Calculated properties

NiSi (nickel monosilicide) (space group No. 123) was studied in r²SCAN, where its bulk modulus equals 202 GPa. When NiSi (Pnma) is measured, the bulk modulus is 165 GPa (powder, 300 K, synchrotron X-ray diffraction in a diamond anvil cell).

Within HSEsol, CrMnSb2O8 (space group No. 65) is found to have a largest spin moment on one atom of 3.763 μB.